1. InScMn2O6 (P-3m1): DFT-PBEsol density 5.427 g/cm³, mean distance to the nearest neighbour 1.957 Å, lattice constant a 3.350 Å, lattice constant c 11.51 Å, mean distance from the In site to its 6 nearest neighbours 2.193 Å
2. tetragonal Al₂CuAgSe₄ (I4̄): DFT-PBEsol density 4.956 g/cm³, mean distance to the nearest neighbour 2.429 Å, lattice constant a 5.717 Å, lattice constant c 11.10 Å, mean distance from the Al site to its 4 nearest neighbours 2.410 Å
3. tetragonal Al₂BiLaO₆ (P4/mmm): DFT-r2SCAN density 7.711 g/cm³, mean distance to the nearest neighbour 2.038 Å, lattice constant a 3.772 Å, lattice constant c 7.535 Å, mean distance from the Bi site to its 12 nearest neighbours 2.664 Å
4. tetragonal MgLi (P4/mmm): DFT-PBEsol density 1.304 g/cm³, mean distance to the nearest neighbour 2.957 Å, mean distance from the Mg site to its 12 nearest neighbours 3.095 Å
5. monoclinic SnIn₃ (Cm): DFT-PBEsol density 6.677 g/cm³, mean distance to the nearest neighbour 2.857 Å, lattice constant a 8.422 Å, lattice constant b 5.524 Å, lattice constant c 4.952 Å, β of the conventional cell 90.33 °
6. HfZrSi2O8 (C222): DFT-PBE density 5.404 g/cm³, mean distance to the nearest neighbour 1.844 Å, lattice constant a 5.307 Å, lattice constant b 9.904 Å, lattice constant c 5.307 Å, mean distance from the Si site to its 6 nearest neighbours 1.850 Å
7. trigonal Zr₄S₃SeTe₄ (P3m1): rev-vdW-DF2 density 5.374 g/cm³, mean distance to the nearest neighbour 2.698 Å, lattice constant a 3.811 Å, lattice constant c 25.81 Å, mean distance from the Zr site to its 6 nearest neighbours 2.754 Å
8. AlInO3 (R-3c): DFT-PBE density 6.137 g/cm³, mean distance to the nearest neighbour 1.963 Å, lattice constant a 5.228 Å, lattice constant c 13.02 Å, mean distance from the Al site to its 6 nearest neighbours 1.932 Å
9. cubic Zn₃V (Pm3̄m), -3% equibiaxial strain in (001): DFT-PBE density 7.590 g/cm³, mean distance to the nearest neighbour 2.623 Å, shortest distance from V to its first shell of neighbours 2.623 Å, longest distance from V to its first shell of neighbours 2.701 Å, strain normal to the (001) plane 2.725 %
10. FeNbSb half-Heusler, +3% [001] uniaxial strain: DFT-PBEsol density 8.645 g/cm³, mean distance to the nearest neighbour 2.566 Å, shortest distance from Sb to its first shell of neighbours 2.566 Å, longest distance from Sb to its first shell of neighbours 2.566 Å, mean transverse strain -0.670 %
11. Cd3Mn2Te5 (R-3m), spins alternating (10-10) planes: DFT-PBEsol density 7.117 g/cm³, mean distance to the nearest neighbour 2.869 Å
12. rock salt InTe, -3.6% equibiaxial strain in (001): DFT-PBEsol density 7.181 g/cm³, mean distance to the nearest neighbour 2.970 Å, shortest distance from In to its first shell of neighbours 2.970 Å, longest distance from In to its first shell of neighbours 3.178 Å, strain normal to the (001) plane 3.172 %; vs expt.: unstrained InTe (I4/mcm): density = 6.29 g/cm³ (298 K)
13. trigonal PbSi₃C₂Ge₂ (P3m1): DFT-PBEsol density 5.487 g/cm³, mean distance to the nearest neighbour 2.080 Å, lattice constant a 3.637 Å, lattice constant c 12.17 Å, mean distance from the Pb site to its 3 nearest neighbours 2.269 Å
14. rhombohedral InP (R3̄m): DFT-r2SCAN density 4.666 g/cm³, mean distance to the nearest neighbour 2.394 Å, lattice constant a 4.156 Å, lattice constant c 20.81 Å, shortest distance from In to another atom 2.586 Å; vs expt.: InP (F-43m): density = 4.79 g/cm³ (300 K)
15. trigonal GaInS₂ (P3m1): r2SCAN+D3(BJ) density 4.337 g/cm³, mean distance to the nearest neighbour 2.428 Å, lattice constant a 3.717 Å, lattice constant c 23.87 Å, mean distance from the S site to its 3 nearest neighbours 2.428 Å
16. orthorhombic GaAl₃Sb₂As₂ (Pmm2): DFT-PBEsol density 4.358 g/cm³, mean distance to the nearest neighbour 2.531 Å, lattice constant a 4.187 Å, lattice constant b 4.188 Å, lattice constant c 11.82 Å, mean distance from the Ga site to its 4 nearest neighbours 2.559 Å
17. delta1-MoN: PBE+D3(BJ) density 9.166 g/cm³, mean distance to the nearest neighbour 2.171 Å, lattice constant a 2.848 Å, lattice constant c 2.836 Å, shortest distance from Mo to another atom 2.171 Å; vs expt.: a = 2.87, c = 2.81 Å (Bh); MoN (hexagonal): density = 9.18 g/cm³ (theoretical density)
18. monoclinic GeSnO₄ (P2₁/m): DFT-PBEsol density 5.793 g/cm³, mean distance to the nearest neighbour 1.930 Å, lattice constant a 3.877 Å, lattice constant b 3.868 Å, lattice constant c 9.762 Å, β of the conventional cell 90.46 °
19. monoclinic Zn₃CdTe₄ (Pm): DFT-PBEsol density 5.810 g/cm³, mean distance to the nearest neighbour 2.642 Å, lattice constant a 7.154 Å, lattice constant b 4.339 Å, lattice constant c 7.540 Å, β of the conventional cell 90.03 °
20. calcite (CaCO₃): DFT-r2SCAN density 2.711 g/cm³, mean distance to the nearest neighbour 1.501 Å, lattice constant a 5.003 Å, lattice constant c 16.97 Å, mean distance from the Ca site to its 6 nearest neighbours 2.358 Å; vs expt.: density = 2.71 g/cm³ (calcite, at STP), a = 4.989, c = 17.044 Å (calcite, powder, 300 K, energy-dispersive XRD)
21. tetragonal VCuCsN₂ (P4̄m2): DFT-PBEsol density 5.488 g/cm³, mean distance to the nearest neighbour 2.184 Å, lattice constant a 3.513 Å, lattice constant c 6.754 Å, mean distance from the Cs site to its 10 nearest neighbours 3.299 Å
22. PbZnSnS4 (R3m): PBE+D3(BJ) density 4.897 g/cm³, mean distance to the nearest neighbour 2.526 Å, lattice constant a 3.808 Å, lattice constant c 42.08 Å, mean distance from the Sn site to its 6 nearest neighbours 2.628 Å
23. monoclinic ScYB₄N₆ (Cm): DFT-r2SCAN density 4.344 g/cm³, mean distance to the nearest neighbour 1.680 Å, lattice constant a 5.009 Å, lattice constant b 8.958 Å, lattice constant c 4.449 Å, β of the conventional cell 90.23 °
24. cubic InCuK (F4̄3m): DFT-PBE density 3.982 g/cm³, mean distance to the nearest neighbour 3.088 Å, lattice constant a 7.132 Å, mean distance from the Cu site to its 8 nearest neighbours 3.088 Å